DFT (r2SCAN) predicts that La1 Rh1 Sb1 in Pnma, no. 62 has a volume of 23.5 A^3/atom.
DFT (r2SCAN) predicts that C1 Ge2 Mo2 Y1 in P4/mmm, no. 123 has a free-carrier plasma energy without interband screening of 3.87 eV, a minimum unscreened ħω_p over polarizations of 3.76 eV, a lowest plasmon frequency of 18.45 eV, a solar absorptance of an opaque sample of 46 %, a luminous transmittance of a 10 nm thick film of 24 % and a bandwidth of hyperbolic dispersion of 0.00 eV.
DFT (r2SCAN) gives Cr23C6-type Fe23B6 a volume of 10.5 A^3/atom. As measured, it has a volume of 10.74 Å³/atom (diffraction).
DFT (r2SCAN) predicts that ScZn17Al in R3m has a Drude plasma frequency of 4.55 eV, a √⟨v_F²⟩ of 7.60 ×10⁵ m/s, a ρλ of 19.5 ×10⁻¹⁶ Ω m², a minimum plasma energy ħω_p of 4.51 eV, a maximum Drude plasma frequency of 4.64 eV and a resistivity scaling figure of merit ρλ for the best axis of 19.4 ×10⁻¹⁶ Ω m².
DFT (r2SCAN) predicts that Al1 B6 O18 Sc1 Sr6 in R-3, no. 148 has an elastic constant C11 of 159 GPa, an elastic constant C12 of 53.6 GPa, an elastic constant C13 of 63.1 GPa, an elastic constant C33 of 232 GPa, an elastic constant C44 of 53.2 GPa and an elastic constant C14 of 1.2 GPa.
DFT (r2SCAN) predicts that C30H28S2 in P-1, no. 2 has a r2SCAN band gap without spin-orbit coupling of 2.81 eV.
r2SCAN+rVV10 predicts that C15H10ClNO2 in P-1 has an elastic constant C45 of 0.0 GPa, an elastic constant C46 of 0.0 GPa and an elastic constant C56 of 0.2 GPa.
DFT (r2SCAN) predicts that Hf2 Rh1 Zn1 in P4/mmm, no. 123 has an E_form of -0.55 eV atom⁻¹.
DFT (r2SCAN) predicts that Bi1 Nb1 O6 Sr1 in P-31c, no. 163 has a 6s orbital population per Bi atom (occupied states) of 1.0, a centre of gravity of the occupied Bi 6s states with respect to the top of the valence band of -8.14 eV, a 6p orbital population per Bi atom (occupied states) of 1.0, a centre of gravity of the occupied Bi 6p states with respect to the top of the valence band of -3.65 eV, a 4d orbital population per Nb atom (occupied states) of 2.5 and a centre of gravity of the occupied Nb 4d states with respect to the top of the valence band of -3.01 eV.
r2SCAN+rVV10 predicts that Gd1 Rb1 Se3 Zn1 in Cmcm, no. 63 has an average atomic basin volume of rubidium from Bader analysis of 28.1 Å^3, an average atomic basin volume of gadolinium from Bader analysis of 17.1 Å^3, an average atomic basin volume of zinc from Bader analysis of 14.3 Å^3 and an average atomic basin volume of selenium from Bader analysis of 37.0 Å^3.
DFT (r2SCAN) predicts that Fe1 Pr1 Si1 in P4/nmm, no. 129 has a free-carrier plasma energy without interband screening of 2.09 eV, a lowest plasmon frequency of 15.04 eV, a solar absorptance of an opaque sample of 49 %, a luminous transmittance of a 10 nm thick film of 34 % and a mean ε2 over 800–2500 nm (interband only, no Drude term) of 32.
DFT (r2SCAN) predicts that Ga3 Ge1 Ir4 La2 in P-4m2, no. 115 has a D(EF) of 0.53 per eV per atom.